DFT results

GLLB-SC predicts that a two-dimensional crystal of GaTeSiAs has a theoretical electronic band gap of 2.03 eV.
MACE-MPA-0 (machine-learned potential) predicts that CoCuAuNi₂ [Pmn2₁] (2 + 2 superlattice) has a formation energy per atom of 0.10 eV/atom.
r2SCAN gives SrSe₂Te [P-42₁m] (remark: doubtful) a hole conductivity effective mass (directional harmonic mean) of 0.598 mₑ.
r2SCAN gives TiNi₂Si₂ [I4/mmm] a formation energy per atom of -0.65 eV/atom.
SOGGA predicts that BaSrMg₂Co₂Ga₄ [P4/mmm] (2 + 2 superlattice) has a formation energy per atom of -0.27 eV/atom.
SevenNet-0 (machine-learned potential) gives monoclinic Ba₂BiSbO₆ (1 + 1 superlattice) an atomic volume of 16.2 Å³/atom. When Ba2BiSbO6 (C2/m) is measured, the volume is 15.54 Å³/atom (diffraction).
r2SCAN gives Sc4Hf2TlIn [P4/mmm] (1 + 1 superlattice) a formation energy per atom of -0.23 eV/atom.
PBEsol+DMFT gives Nb₂B₃ [Cmcm] a largest long-lived d-shell local moment in the paramagnetic state of 0.090 μB, a largest instantaneous d-shell moment m_inst of 1.682 μB and a quasiparticle mass renormalization of 1.062.